Calculated properties

evGW@r2SCAN run on MgIn2Se4 (space group Fd-3m), neutral Se vacancy, 28-atom cell finished: theoretical widest gap near the Fermi level = 1.489 eV, theoretical gap between filled and empty levels = 1.489 eV
B1WC run on RbSc5Te8 (space group C2/m) finished: theoretical widest gap near the Fermi level = 1.187 eV, theoretical gap between filled and empty levels = 1.187 eV
LDA run on InAl3P3As (space group Pmm2), neutral native arsenic interstitial, 32-atom cell finished: theoretical widest gap near the Fermi level = 0.388 eV, theoretical gap between filled and empty levels = 0.000 eV
HISS run on Ba2MnO3 (space group C2/c) (remark: not the ground state) finished: theoretical widest gap near the Fermi level = 3.427 eV, theoretical gap between filled and empty levels = 3.427 eV, largest spin moment on one atom = 4.178 μB
GW (G₀W₀@r2SCAN) run on geikielite (MgTiO3), bromine replacing oxygen, 1 in 24 finished: theoretical widest gap near the Fermi level = 3.280 eV, theoretical gap between filled and empty levels = 2.134 eV; vs experiment: undoped MgTiO3 (R-3): band gap = 3.7 eV (298 K)
HSE06 run on Pb3SnSSe3 (space group R3m), neutral Pb vacancy (site 2 of 3), 32-atom cell finished: theoretical widest gap near the Fermi level = 0.438 eV, theoretical gap between filled and empty levels = 0.438 eV
SCAN run on CsO4Br (space group I41/amd), neutral vacancy on the oxygen sublattice, 24-atom cell finished: theoretical widest gap near the Fermi level = 3.643 eV, theoretical gap between filled and empty levels = 3.643 eV
DD-r2SCANH+SOC run on SrAgBiSe3 (space group P21/m), neutral vacancy on the selenium sublattice (next to 1 Ag, 2 Bi and 3 Sr), 24-atom cell finished: theoretical widest gap near the Fermi level = 1.104 eV, theoretical gap between filled and empty levels = 1.104 eV
evGW0@r2SCAN run on ilmenite-type ZnSnO3 finished: theoretical widest gap near the Fermi level = 3.739 eV, theoretical gap between filled and empty levels = 3.739 eV; vs experiment: band gap = 3.7 eV (powder, optical absorption)
r2SCAN+rVV10 run on HfSn3S5Se3 (space group Pm), bismuth replacing tin (site 2 of 3), 1 in 9 finished: theoretical widest gap near the Fermi level = 0.293 eV, theoretical gap between filled and empty levels = 0.000 eV
PBEsol run on WMoS2Te2, neutral vacancy on the tungsten sublattice in a sheet, 36-atom cell (remark: doubtful) finished: theoretical widest gap near the Fermi level = 0.400 eV
GW (G₀W₀@r2SCAN) run on GaAl4BN6 (space group P3), neutral Ga vacancy, 72-atom cell finished: theoretical widest gap near the Fermi level = 2.921 eV, theoretical gap between filled and empty levels = 1.624 eV
HSE06 run on Cs2KInBr4 (space group P2/m) finished: theoretical widest gap near the Fermi level = 3.667 eV, theoretical gap between filled and empty levels = 3.667 eV
mBJ run on MgZn3S4 (space group I-42m), In substituting for Mg, 1 in 4 finished: theoretical widest gap near the Fermi level = 2.923 eV, theoretical gap between filled and empty levels = 0.000 eV; vs experiment: Zn0.75Mg0.25S (alloy, P63mc): band gap = 3.95 eV (film, 300 K, optical transmission)
RS-DDH run on SrCrF4 (space group I4/mcm) finished: theoretical widest gap near the Fermi level = 6.449 eV, theoretical gap between filled and empty levels = 6.449 eV, largest spin moment on one atom = 3.720 μB
r2SCAN+rVV10 run on stannite Cu2ZnSiTe4 (space group I-42m), beryllium replacing silicon, 1 in 5 finished: theoretical widest gap near the Fermi level = 0.580 eV, theoretical gap between filled and empty levels = 0.000 eV; vs experiment: undoped Cu2ZnSiTe4 (tetragonal, I-42m): band gap = 1.47 eV
B1WC run on YLuNb2O8 (space group P2), neutral vacancy on the niobium sublattice (site 2 of 2), 24-atom cell finished: theoretical widest gap near the Fermi level = 2.195 eV, theoretical gap between filled and empty levels = 0.743 eV, net spin moment of the cell = 5 μB, largest spin moment on one atom = 1.002 μB
r2SCAN run on In2AlN3 (space group Cm), neutral interstitial copper atom, 36-atom cell finished: theoretical widest gap near the Fermi level = 0.939 eV, theoretical gap between filled and empty levels = 0.000 eV
PBEsol run on BaNi2V2O8 (space group R-3), F substituting for O (site 2 of 2), 1 in 32 (remark: doubtful) finished: theoretical widest gap near the Fermi level = 0.871 eV
PBEsol run on MgC2 (space group P42/mnm), beryllium replacing magnesium, 25% Be (remark: doubtful: the cell's symmetry or starting geometry may have kept it from a lower structure) finished: theoretical widest gap near the Fermi level = 2.144 eV, theoretical gap between filled and empty levels = 2.144 eV
HSE06 run on Ag2CuPTe4 (space group I-4), neutral vacancy on the silver sublattice (site 2 of 2), 32-atom cell finished: theoretical widest gap near the Fermi level = 0.685 eV, theoretical gap between filled and empty levels = 0.000 eV
HSE06+SOC run on NaAu3ZrTe4 (space group P-43m) finished: theoretical widest gap near the Fermi level = 1.415 eV, theoretical gap between filled and empty levels = 1.415 eV
WC run on AgZn2InTe4 (space group I-42m), copper replacing zinc, 1 in 8 finished: theoretical widest gap near the Fermi level = 0.436 eV, theoretical gap between filled and empty levels = 0.000 eV
HISS run on HfSnPtSe6, lead replacing tin in a sheet, 1 in 4 finished: theoretical widest gap near the Fermi level = 1.330 eV, theoretical gap between filled and empty levels = 1.330 eV
HSE06 run on CsPbInCl6 (space group P312) finished: theoretical widest gap near the Fermi level = 4.508 eV, theoretical gap between filled and empty levels = 4.508 eV
GW (G₀W₀@r2SCAN) run on SiO2 (space group C2/m), nitrogen replacing oxygen (site 2 of 8), 1 in 24 (remark: doubtful) finished: theoretical widest gap near the Fermi level = 4.825 eV; vs experiment: undoped SiO2 (phase not stated): band gap = 9.0 eV (300 K)
RS-DDH run on InGaAl3As5 (space group Cm), neutral vacancy on the arsenic sublattice (site 2 of 5), 30-atom cell (remark: doubtful: a missing or small moment may come from starting with too little spin, or none) finished: theoretical widest gap near the Fermi level = 0.944 eV, net spin moment of the cell = 0.000 μB, largest spin moment on one atom = 0.000 μB
r2SCAN run on Zn4S3Se (space group P63mc), antimony replacing selenium, 1 in 6 finished: theoretical widest gap near the Fermi level = 1.211 eV, theoretical gap between filled and empty levels = 0.000 eV
HSE06 run on AgAlSnSe4 (space group Imma), neutral vacancy on the tin sublattice, 28-atom cell finished: theoretical widest gap near the Fermi level = 0.378 eV, theoretical gap between filled and empty levels = 0.000 eV; vs experiment: undoped AgAlSnSe4 (tetragonal): band gap = 1.85 eV
HSEsol run on NaBaGaF6 (space group P312), Ag substituting for Na, 1 in 6 finished: theoretical widest gap near the Fermi level = 5.516 eV, theoretical gap between filled and empty levels = 5.516 eV
HSE06 run on KH3O2 (space group P21/c) finished: theoretical widest gap near the Fermi level = 6.113 eV, theoretical gap between filled and empty levels = 6.113 eV
LDA run on Ca4Al6O13 (space group I-43m), Na substituting for Al, 1 in 12 finished: theoretical widest gap near the Fermi level = 3.729 eV, theoretical gap between filled and empty levels = 0.000 eV